PBE predicts that GeNi3PtSi3 [Pm] (+1.6% biaxial (001) strain at constant perpendicular cell length) has a calculated VBM–CBM gap of 0.0 eV. HSE06@PBE predicts that 4H-S2Sn [P63mc] has a calculated VBM–CBM gap of 1.9 eV. Experiment gives it a band gap of 2.22 eV (4-layer polytype, optical absorption). GW (G₀W₀@LDA) gives InScN2 [P3m1] (at 6 GPa) a calculated VBM–CBM gap of 2.4 eV. GW (G₀W₀@PBE) predicts that zinc-blende AlP [F-43m] (applied [110]–[001] shear of +0.75%) has a calculated VBM–CBM gap of 2.3 eV. As measured, unstrained AlP (zincblende, F-43m) has a band gap of 2.52 eV (300 K, indirect). HSEsol predicts that PtS8Sn3 [P-3m1] has a calculated VBM–CBM gap of 1.3 eV. PBE0@PBE predicts that AsI3 [R-3] (uniaxial ε_[1-100] = +2%, ε⊥ = 0) has a calculated VBM–CBM gap of 3.5 eV. Experiment gives unstrained AsI3 (R-3) a band gap of 2.08 eV (293 K, indirect, optical absorption). LDA predicts that 1T-HfSe2 [P-3m1] (+3% biaxial (0001) strain at constant perpendicular cell length) has a calculated VBM–CBM gap of 0.3 eV. In experiments on unstrained HfSe2 (P-3m1), the band gap is 1.1 eV. HSE06@PBE predicts that HfO2 [P42/nmc] has a calculated VBM–CBM gap of 6.5 eV. Experiment gives HfO2 (phase not stated) a band gap of 5.6 eV. GW (G₀W₀@PBE) predicts that AlIn2N4Sc [Pm] has a calculated VBM–CBM gap of 1.7 eV. GW (G₀W₀@PBEsol) predicts that O6Pb2SnTi [Pmm2] (applied [100]–[010] shear of +6.75%) has a calculated VBM–CBM gap of 3.2 eV. PBE+D3 gives PbHg4S5 [Imm2] (+1% biaxial strain in the (100) plane) a calculated VBM–CBM gap of 0.7 eV. LDA predicts that cubic diamond (C) (-1.5% uniaxial strain parallel to [110]) has a calculated VBM–CBM gap of 4.0 eV. In the lab, unstrained C (diamond, Fd-3m) shows a band gap of 5.48 eV (CVD). HSE03 predicts that Zr2SeTe3 [P3m1] has a calculated VBM–CBM gap of 0.0 eV. HSE06@PBE gives Cd4Se3Te3Zn2 [P3m1] a calculated VBM–CBM gap of 0.9 eV. HSEsol gives an isolated sheet of CrTaTe4 a calculated VBM–CBM gap of 0.0 eV. PBE predicts that O6ScSn2Ta [Fm-3m] has a calculated VBM–CBM gap of 1.9 eV. r²SCAN+D3(BJ) gives WZ AlAs a calculated VBM–CBM gap of 2.1 eV. As measured, AlAs (F-43m) has a band gap of 2.16 eV. LAK gives AsCuRh [P-62m] a calculated VBM–CBM gap of 0.0 eV. PBE predicts that BaSrTi2O6 [P4/mmm] (-2% biaxial strain in the (110) plane) has a calculated VBM–CBM gap of 1.7 eV. In experiments on Ba0.5Sr0.5TiO3 (alloy, Pm-3m), the optical gap is 3.96 eV (film). PBE0@PBE gives AgBrIRb [R3m] a calculated VBM–CBM gap of 4.0 eV. PBE0@PBE predicts that CdSn3O4 [P4mm] (at 1 GPa) has a calculated VBM–CBM gap of 1.4 eV. PBE0@PBE gives GaS [R3m] (+3.6% uniaxial strain parallel to [0001]) a calculated VBM–CBM gap of 3.2 eV. Experimentally, GaS (3-layer polytype, R3m) has a band gap of 2.53 eV (nanostructure, optical). r²SCAN0 predicts that zinc-blende InP [F-43m] (+2.4% biaxial strain in the (001) plane, other dimensions held) has a calculated VBM–CBM gap of 2.0 eV. As measured, unstrained InP (zincblende, F-43m) has a band gap of 1.42 eV (direct). PBE predicts that LiI [Fm-3m] (-3% biaxial strain in the (001) plane) has a calculated VBM–CBM gap of 4.3 eV. Measurements on unstrained LiI (Fm-3m) find an optical gap of 5.94 eV (lowest exciton peak). GW (G₀W₀@LDA) gives zinc-blende SnC [F-43m] a calculated VBM–CBM gap of 1.4 eV. PBE0 predicts that Ba3ZrTi2O9 [P4mm] (+1% uniaxial strain along [001]) has a calculated VBM–CBM gap of 4.0 eV. revPBE gives ordered In0.5Al0.5N [P3m1] a calculated VBM–CBM gap of 0.9 eV. In experiments on In0.5Al0.5N (alloy, wurtzite, P63mc), the optical gap is 2.56 eV (film, sputtered on sapphire, degenerate n-type 10^20-10^21 cm-3, Burstein-Moss shifted). HSE06@PBE gives GaK2Li3O4 [P21/c] (-0.8% biaxial strain parallel to (001)) a calculated VBM–CBM gap of 5.2 eV. HSE06 gives NbO6Rb2Sb [Fm-3m] a calculated VBM–CBM gap of 3.5 eV. r2SCAN predicts that N2OSiTi [P21] (+1.5% biaxial strain parallel to (001)) has a calculated VBM–CBM gap of 2.8 eV. WC predicts that CaFeMnP2 [I-4m2] (+2% biaxial (001) strain at constant perpendicular cell length) has a calculated VBM–CBM gap of 0.0 eV. B3LYP gives As3Ga3InSb [Pmm2] (remark: doubtful: the run may have ended in a false, metastable or unconverged electronic or spin state) a calculated VBM–CBM gap of 0.0 eV.